{"compound": "La₃Si₂", "space_group": "P4/mbm", "system": "biaxially strained by -1.5% in the (110) plane", "method": "SevenNet-0 (machine-learned potential)", "energy relative to the unstrained cell [meV/atom]": 2.560, "mean in-plane stress, positive in tension [GPa]": -1.004}
{"compound": "rock salt zirconium nitride", "space_group": "Fm3̄m", "method": "PBE+SOC", "density of states within about 0.2 eV of the Fermi level [states/eV per atom]": 0.325, "mean Fermi velocity [10⁵ m/s]": 10.30}
{"compound": "TaWMo2P4", "space_group": "Pmm2", "system": "-0.8% biaxial strain in the (001) plane", "method": "r2SCAN", "computed band gap [eV]": 0.00}
{"compound": "cubic perovskite BTO", "method": "PET-OMat-S (machine-learned potential)", "longitudinal speed of sound in a polycrystal [km/s]": 7.114, "transverse speed of sound in a polycrystal [km/s]": 4.198, "elastic Debye temperature [K]": 587.1, "experiment": "BaTiO3 (P4mm): longitudinal speed of sound 5.5 km/s, transverse speed of sound 3.03 km/s (density 5.5 g/cm3)"}
{"compound": "NbWS₄", "system": "ultrathin sheet, -1.5% in-plane biaxial strain", "method": "GFN1-xTB (tight binding)", "lowest optical phonon at the zone centre (negative if imaginary) [cm⁻¹]": 112.6}
{"compound": "WMo", "space_group": "Cmmm", "system": "+1% uniaxial strain along [001]", "method": "PBEsol", "lattice constant a [Å]": 3.136, "lattice constant b [Å]": 4.424, "lattice constant c [Å]": 4.498, "density [g/cm³]": 14.89, "mean distance to the nearest neighbour [Å]": 2.711, "shortest distance from W to its first shell of neighbours [Å]": 2.711}
{"compound": "Sn₂ZrPtS₄Se₄", "system": "ultrathin sheet", "method": "r2SCAN", "ionization energy [eV]": 6.28}
{"compound": "yttrium niobate", "space_group": "I4̄m2", "system": "under an applied pressure of 12 GPa", "method": "PBEsol", "volume [Å³ per atom]": 13.6, "experiment": "YNbO4 (C2/c) at ambient pressure: volume 12.22 Å³/atom (diffraction)"}
{"compound": "PdAuSn₈", "space_group": "C222", "system": "under biaxial strain of +3% in the (100) plane, other dimensions fixed", "method": "r2SCAN", "mean in-plane stress, positive in tension [GPa]": 3.352}
{"compound": "Na₂PdC₂", "space_group": "P3̄m1", "method": "LDA", "bulk modulus [GPa]": 55}
{"compound": "MgCoO₂", "space_group": "R3̄m", "method": "HSE03", "largest spin moment on one atom [μB]": 2.623}
{"compound": "In₃Na₅O₄", "space_group": "Cm", "method": "HSE06+D3(BJ)-ATM", "computed band gap [eV]": 0.00}
{"compound": "Cd₂SeTe", "space_group": "R3m", "method": "PBEsol", "remark": "without LO-TO splitting", "highest zone-center phonon [cm⁻¹]": 176}
{"compound": "NbTaMo₂Si₄", "space_group": "Pmmm", "method": "PET-MAD-S 1.6 (machine-learned potential)", "lowest optical phonon at the zone centre (negative if imaginary) [cm⁻¹]": -118.7}
{"compound": "GeBrI", "system": "ultrathin sheet, +1.5% in-plane biaxial strain", "method": "r2SCAN", "remark": "doubtful", "ionization energy [eV]": 6.78}
{"compound": "ZnCdSnO3", "space_group": "P4mm", "method": "r2SCAN+rVV10", "formation energy [eV per atom]": -1.13}